Si; B3LYP; cell length a 5.486 Å [experiment: a = 5.431 Å (diamond cubic, 300 K)]
Ag₆Mo₁₀O₃₃ [P1̄]; GGA-PBE (remark: it relaxed far from the starting structure; of the electrons alone, at long wavelengths); RI 2.22; n_max − n_min 0.349
NaCrSi₂O₆ [C2/c]; revPBE+D3; isotropic shear modulus 73.0 GPa; E_iso 182 GPa; effective isotropic Poisson ratio 0.247; stiffness matrix element C11 225 GPa; stiffness matrix element C12 86.9 GPa; stiffness matrix element C13 56.6 GPa
double perovskite Ba₂MgWO₆ [Fm3̄m], structure from r2SCAN relaxation; evGW0; calculated Eg 5.05 eV
Pb₇Bi₄Se₁₃ [C2/m]; RPBE (remark: it relaxed far from the starting structure); cell length a 14.601 Å; b-axis lattice constant 4.340 Å; unit cell dimension c 24.904 Å; lattice parameter β 97.07 ° [experiment: a = 13.991, b = 4.262, c = 23.432 Å (300 K, on the paper's own axes)]
orthorhombic bixbyite Mn₂O₃; RPBE; average volume per atom 11.0 A^3/atom [experiment: volume = 10.43 Å³/atom (diffraction)]
half-Heusler TiPtSn; vdW-DF3-opt2; cell length a 6.188 Å [experiment: a = 6.16 Å (diffraction)]
rock-salt YbSe [Fm3̄m]; r²SCANh; B0 52 GPa [experiment: bulk modulus = 61 GPa]
CsErZnTe₃ [Cmcm]; HSEsol; ΔHf -1.28 eV/atom
EuGa2Se4 [Fddd]; HSE06+D3; cell length a 12.624 Å; b-axis lattice constant 21.049 Å; unit cell dimension c 21.228 Å [experiment: a = 12.736, b = 21.336, c = 21.579 Å (diffraction, on the paper's own axes)]
chalcopyrite AgGaS₂ [I4̄2d]; revPBE+D3; static εr 9.6 [experiment: static permittivity = 8.37 (chalcopyrite)]
Sc₅Sn₃ [P6₃/mcm]; revPBE; cell length a 8.510 Å; unit cell dimension c 6.147 Å [experiment: a = 8.35, c = 6.055 Å (diffraction)]
Li₂ZnGe [F4̄3m], structure from r2SCAN relaxation; CAM-B3LYP; calculated direct band gap 3.27 eV
Cs₂CuCl₄ [Pnma]; r²SCAN (remark: in its own antiferromagnetic order); net magnetization 0.00 μB per atom [experiment: Cs2CuCl4 (tetragonal layered, I4/mmm): saturation moment per atom = 0.1557 μB (in the basal plane, 2 K, SQUID magnetization)]
MoBr₃ [Pmmn]; r²SCAN+D3; ΔHf -0.76 eV/atom [experiment: MoBr3 (phase not stated): formation enthalpy = -283.7 kJ/mol, or -0.7351 eV/atom (298.15 K, equilibrium measurements)]
TmPt3 [Pm-3m]; OFR2; average volume per atom 16.4 A^3/atom [experiment: volume = 16.48 Å³/atom (diffraction)]
hcp Dy [P63/mmc]; BEEF-vdW; B0 42 GPa [experiment: bulk modulus = 40.5 GPa (CRC handbook value)]
Mn₃Sn [P6₃/mmc]; HSE06, corrected for spin-orbit coupling; ΔHf -0.05 eV/atom
pyrite CoS₂; HSE; net magnetization 0.33 μB per atom [experiment: saturation moment per atom = 0.3167 μB (cubic pyrite, single crystal, 2 K, SQUID magnetometry)]
crednerite CuMnO₂; LDA; stiffness matrix element C33 598 GPa; stiffness matrix element C44 45.7 GPa; stiffness matrix element C66 84.0 GPa
hcp Ho; GGA-PBE (remark: 4f moments left out); net magnetization 0.00 μB per atom [experiment: saturation moment per atom = 10.34 μB (hcp, 0 K)]
Cd4As2Br3 [Pa-3]; r²SCANh; cell length a 12.750 Å [experiment: a = 12.625 Å (150 K, diffraction)]
Li₂B₄O₇ [I4₁cd]; PBEsol, Reuss's bound, as under hydrostatic pressure; B0 33 GPa
OsAl₂ [I4/mmm]; HSE; ΔHf -0.72 eV/atom
FeSi-type OsSi [P2₁3]; HSE; ΔHf -0.52 eV/atom [experiment: formation enthalpy = -65.2 kJ/mol (298 K)]
spinel HgIn₂S₄, structure from r2SCAN relaxation; DD-RSH-CAM with spin-orbit coupling; calculated Eg 1.67 eV [experiment: band gap = 1.64 eV (300 K, optical transmission)]
rutile FeF₂ [P4₂/mnm]; HSE; B0 104 GPa [experiment: bulk modulus = 100 GPa (rutile, single crystal, 298 K, isothermal, K' fixed at 4.65, X-ray diffraction compression)]
NaYTe4O10 [P42/nbc]; vdW-DF-cx; cell length a 8.934 Å; unit cell dimension c 13.424 Å [experiment: a = 8.934, c = 13.485 Å (298 K, diffraction)]
LiIn [Fd-3m]; r²SCAN; vL 3.60 km/s; shear wave velocity 1.97 km/s; Debye temperature θD 230 K
Gd3Ga5O12 [Ia-3d]; r²SCANh; spin magnetic moment of Gd 6.90 Bohr magnetons
YTe₃ [Cmcm]; rev-vdW-DF2; cell length a 4.321 Å; b-axis lattice constant 25.609 Å; unit cell dimension c 4.329 Å
RbSb [P2₁2₁2₁]; HSE06+D3; cell length a 7.027 Å; b-axis lattice constant 7.121 Å; unit cell dimension c 12.523 Å [experiment: a = 7.315, b = 7.197, c = 12.815 Å (on the paper's own axes)]